Measurements on YCuTe2 (low-temperature trigonal, P-3m1) find a band gap of 0.6 eV (ceramic). r2SCAN with spin–orbit coupling predicts that trigonal YCuTe₂ (P3m1) has an Eg (r2SCAN+SOC) of 0.56 eV.
r2SCAN with spin–orbit coupling gives rhombohedral RbNa₂AcBr₆ (R3) an Eg (r2SCAN+SOC) of 4.96 eV.
r2SCAN with spin–orbit coupling predicts that Y2Ag2Te3S (Cm) has an Eg (r2SCAN+SOC) of 0.77 eV.
r2SCAN with spin–orbit coupling gives cubic LiRa₂IO₆ (Fm-3m) an Eg (r2SCAN+SOC) of 2.89 eV.
r2SCAN with spin–orbit coupling gives monoclinic Ag₂TeO₃ (C2/m) an Eg (r2SCAN+SOC) of 2.06 eV.
r2SCAN with spin–orbit coupling gives GaAlSe3 (Cc) an Eg (r2SCAN+SOC) of 1.96 eV.
r2SCAN with spin–orbit coupling predicts that ZrS2IBr (P-1) has an Eg (r2SCAN+SOC) of 1.56 eV.
r2SCAN with spin–orbit coupling predicts that monoclinic Ba₂CuO₂I (P2₁/m) has an Eg (r2SCAN+SOC) of 2.61 eV.